First-principles data

crystal, space group, system, functional, result, experiment
ZrSn3S8, P3m1, "point defect Pb_Sn (site 3 of 3), x_Pb = 16.7%", HSE06+D3, lattice constant a 3.667 Å; lattice constant c 24.37 Å; mean distance from the doped site to its 6 nearest neighbours 2.624 Å; change in volume per atom 0.752 %, -
rock-salt YS, Fm-3m, "Se substituting for S, 6.25% Se", r²SCAN, lattice constant a 5.541 Å; mean distance from the doped site to its 6 nearest neighbours 2.860 Å; change in volume per atom 0.939 %, -
AgP2BiS6, P-1, "point defect Ti_Bi, site fraction 1/4", r²SCAN, lattice constant a 6.435 Å; lattice constant b 7.430 Å; lattice constant c 9.734 Å; mean distance from the doped site to its 7 nearest neighbours 2.657 Å; change in volume per atom -0.624 %, -
Ti3Cu2O, P4_132, -, r²SCAN, lattice constant a 6.690 Å, -
Co7Al, Fm-3m, -, r²SCAN, lattice constant a 7.086 Å, -
KZnScCl6, C2, -, HSE, lattice constant a 6.474 Å; lattice constant b 11.22 Å; lattice constant c 6.988 Å; density 2.369 g/cm³; mean distance to the nearest neighbour 2.559 Å; mean distance from Sc to its 6 nearest neighbours 2.497 Å, -
γ-MoC, P-6m2, "Ge substituting for Mo, 1 in 18", r²SCAN, lattice constant a 2.918 Å; lattice constant c 2.813 Å; mean distance from the doped site to its 6 nearest neighbours 2.281 Å; change in volume per atom 0.313 %, -
TlSbP2S6, P21, -, r²SCAN, lattice constant a 6.667 Å; lattice constant b 7.896 Å; lattice constant c 9.697 Å, "a = 6.596, b = 7.588, c = 9.669 Å (293 K, powder X-ray diffraction, on the paper's own axes)"
Mg5Sc3, I4/mmm, -, r²SCAN, lattice constant a 5.058 Å; lattice constant c 14.32 Å, -
CuAu-type copper indium sulfide, -, "point defect Si_In, site fraction 1/8", r²SCAN, lattice constant a 3.931 Å; lattice constant c 5.416 Å; mean distance from the doped site to its 4 nearest neighbours 2.183 Å; change in volume per atom -1.372 %, -
alpha-boron, -, "point defect Pt_B (7-fold site), site fraction 1/48", r²SCAN, lattice constant a 5.012 Å; lattice constant c 12.54 Å; mean distance from the doped site to its 7 nearest neighbours 2.120 Å; change in volume per atom 4.035 %, -
sinoite (disilicon dinitride oxide), -, -, HSE, lattice constant a 8.887 Å; lattice constant b 5.505 Å; lattice constant c 4.856 Å; density 2.801 g/cm³; mean distance to the nearest neighbour 1.661 Å; mean distance from N to its 3 nearest neighbours 1.723 Å, "a = 8.891, b = 5.478, c = 4.83 Å (diffraction, on the paper's own axes), density 2.81 g/cm³ (orthorhombic, theoretical (full) density)"
delafossite CuInO2, R-3m, "S substituting for O, 12.5% S", HSE, lattice constant a 3.371 Å; lattice constant c 17.51 Å; mean distance from the doped site to its nearest neighbour 2.133 Å; change in volume per atom 4.209 %, -
Zr3NbAl12, P4mm, -, r²SCAN, lattice constant a 3.971 Å; lattice constant c 17.09 Å, -
Rh3Pt, P4/mmm, -, r²SCAN, lattice constant a 2.712 Å; lattice constant c 7.700 Å; density 14.77 g/cm³; mean distance to the nearest neighbour 2.683 Å; shortest distance between two atoms 2.673 Å, -
ReOF2, -, two-dimensional crystal, r²SCAN, lattice constant a 3.711 Å; lattice constant b 5.478 Å; height between the outermost atoms 4.565 Å, -
AgZn3InS5, P1, -, HSE, lattice constant a 6.458 Å; lattice constant b 6.829 Å; lattice constant c 10.44 Å, -
BaC2 (barium acetylide), C2/c, "point defect Sr_Ba, site fraction 1/8", r²SCAN, lattice constant a 7.591 Å; lattice constant b 4.654 Å; lattice constant c 8.324 Å; mean distance from the doped site to its 8 nearest neighbours 2.921 Å; change in volume per atom -1.888 %, -
Hf5Se9Te, P3m1, -, r²SCAN+D3(BJ), lattice constant a 3.769 Å; lattice constant c 31.39 Å, -
In4AlP4As, Imm2, "point defect Zn_In (site 3 of 4), site fraction 1/12", r²SCAN, lattice constant a 4.083 Å; lattice constant b 4.126 Å; lattice constant c 29.32 Å; mean distance from the doped site to its 4 nearest neighbours 2.389 Å; change in volume per atom -1.699 %, -
InAl3As3Sb, P3m1, -, HSE, lattice constant a 4.168 Å; lattice constant c 13.73 Å; density 4.359 g/cm³; mean distance to the nearest neighbour 2.514 Å; shortest distance between two atoms 2.457 Å, -
MgZr3, R-3m, -, r²SCAN, lattice constant a 3.214 Å; lattice constant c 31.35 Å; density 5.293 g/cm³; mean distance to the nearest neighbour 3.167 Å; shortest distance between two atoms 3.152 Å, -
Pd4S (tetrapalladium sulfide), P-42_1c, -, r²SCAN, lattice constant a 5.150 Å; lattice constant c 5.616 Å; density 10.21 g/cm³; mean distance to the nearest neighbour 2.345 Å; mean distance from S to its 8 nearest neighbours 2.415 Å, "a = 5.115, c = 5.59 Å (tetragonal, Pd4Se type), density 10.27 g/cm³ (single crystal, 298 K)"
Ca3Al2As4, C2/c, "point defect In_Al, site fraction 1/8", r²SCAN, lattice constant a 13.01 Å; lattice constant b 10.15 Å; lattice constant c 6.678 Å; mean distance from the doped site to its 4 nearest neighbours 2.621 Å; change in volume per atom 1.263 %, -